cadmium mercury selenide (Cd₂HgSe₃) [Cc], +1.5% biaxial strain in the (001) plane / Stillinger-Weber (force field) / volume per atom 28 Å^3/atom
HfSc3Ga4Sb4 [I4mm] / r2SCAN-L / DOS within ~0.4 eV of EF 0.448 states/eV per atom
sodium lithium lanthanum phosphide (NaLi₂LaP₂) [P3̄m1] / DFT (PBEsol) / average electron effective mass 0.41 m_0
CV2 [P-3m1] / DFT (PBEsol) / phonon-limited basal-plane resistivity at 300 K 29.45 micro-ohm cm / 300 K lattice-scattering resistivity along c 26.16 micro-ohm cm / λe-ph 0.160 / mean free path of electrons at 300 K 9.232 nm
lithium thallium zirconium fluoride (LiTlZrF₆) [P312], +3% biaxial strain in the (0001) plane / AM05 / volume per atom 18 Å^3/atom
tetragonal YC2 [I4/mmm], +1% uniaxial strain along [110] / N12 / DOS within ~0.2 eV of EF 0.257 states/eV per atom / mean Fermi velocity ⟨vF⟩ 9.218 10⁵ m/s / total energy per atom referenced to zero strain 1.049 meV/atom / uniaxial normal stress (compression negative) 2.064 GPa
NiZnGe [P4/nmm] / DFT (PBEsol) / volume per atom 14 Å^3/atom
NaSi [P3m1] / r2SCAN+D3(BJ) / volume per atom 25 Å^3/atom [experiment: NaSi (C2/c): volume 24.23 Å³/atom (293 K, diffraction)]